DFT results

## Cd₂HgS₂Se [Cm]
PET-MAD-S 1.6 (machine-learned potential) results
highest zone-centre vibration of the computed cell: 279.3 cm⁻¹

## BeHg₄STe₄ [Imm2]
r2SCAN meta-GGA results
density: 7.355 g/cm³
mean distance to the nearest neighbour: 2.673 Å
lattice constant a: 4.357 Å
lattice constant b: 4.415 Å
lattice constant c: 31.78 Å
mean distance from the Be site to its 4 nearest neighbours: 2.437 Å

## MgS₂SeTe₂Zn₄ [Cm]
SevenNet-0 (machine-learned potential) results
volume: 25.0 Å³ per atom

## C₃Hf₂Nb [P3̄m1], +1.6% uniaxial strain along [0001]
DFT-LDA results
volume: 11.7 Å³ per atom

## B2 CoFe [Pm3̄m], +2.4% biaxial strain in the (110) plane, other dimensions held
HISS results
lowest optical phonon at the zone centre (negative if imaginary): 254.9 cm⁻¹

## Ag₃Bi₂O₆Tl [C2/m]
MACE-MPA-0 (machine-learned potential) results
remark: doubtful: the cell and its end members may not have kept one structure
energy of mixing from AgTlO2 and AgBiO2 in the R-3m structure: -11.93 meV/atom

## NiSi₄Zr [R3̄m], on the lattice of TiNiSi4
HSE06 hybrid DFT results
density of states within about 0.2 eV of the Fermi level: 0.187 states/eV per atom

## C₂TiZr [P3̄m1]
r2SCAN meta-GGA results
density: 5.872 g/cm³
mean distance to the nearest neighbour: 2.209 Å
lattice constant a: 3.278 Å
lattice constant c: 9.917 Å
mean distance from the C site to its 6 nearest neighbours: 2.241 Å

## NaCaLuH6 [P-6], -1.5% biaxial strain in the (0001) plane, other dimensions held
HSE06 hybrid DFT results
theoretical band gap: 4.22 eV

## Hg₃S₅Se₃Zn₅ [P3m1]
Stillinger-Weber (force field) results
remark: without LO-TO splitting
highest zone-center phonon: 449 cm⁻¹

## Ni₂Si₂Zr [I4/mmm], at 2.5 GPa
WC results
density of states within about 0.2 eV of the Fermi level: 0.595 states/eV per atom

## Bi₄Br₂ClISe₄ [Cm]
DFT-LDA results
remark: doubtful: it includes the strain energy of another functional's geometry
energy of mixing from Bi2Se2IBr and Bi2Se2BrCl in the Pm structure: 3.439 meV/atom

## C₃Cd₂N₆Zn [C2/m], +2% biaxial strain in the (010) plane, other dimensions held
optB88-vdW results
energy relative to the unstrained cell: 8.276 meV/atom
mean in-plane stress, positive in tension: 4.954 GPa

## MgGa2 [P6/mmm]
r2SCAN meta-GGA results
volume: 18.0 Å³ per atom
experiment: MgGa2 (P63/mmc): volume 19.01 Å³/atom (diffraction)

## In₂O₉Y₄ [Cm]
r2SCAN meta-GGA results
electron effective mass: 0.39 electron masses

## hcp palladium [P6₃/mmc]
DFT (PBEsol) results
resistivity from phonons at 300 K (in the basal plane): 13.87 μΩ cm
resistivity from phonons at 300 K (along c): 14.24 μΩ cm
electron-phonon coupling constant λ: 0.568
electrons' mean free path at 300 K: 4.135 nm
experiment: Pd (Fm-3m): resistivity 10.7 μΩ cm (293 K); Pd (fcc, Fm-3m): resistivity 10.2 μΩ cm (298 K)